Computed values

[r2SCAN] La3YO6 (#8): mean atomic volume = 15.7 Å³/atom
[LDA] SrAl2S4 (I422): mean atomic volume = 22.0 Å³/atom
[r2SCAN] TaIrSi (#216): mean atomic volume = 17.3 Å³/atom [experiment: TaIrSi (Pnma): volume 14.64 Å³/atom (diffraction)]
[PET-OMAD-S (machine-learned potential)] MgHg2Pb2S5 (#44): mean atomic volume = 28.0 Å³/atom
[TM] TiVGe4 (#22): mean atomic volume = 14.8 Å³/atom
[r2SCAN] Mg3ZnO2S2 (#5): mean atomic volume = 16.1 Å³/atom
[MACE-MPA-0 (machine-learned potential)] silver metaborate (#122): mean atomic volume = 9.5 Å³/atom
[PBEsol] Mg3Zn2O5 (#166), +1.6% isotropic strain within the (0001) plane: mean atomic volume = 9.7 Å³/atom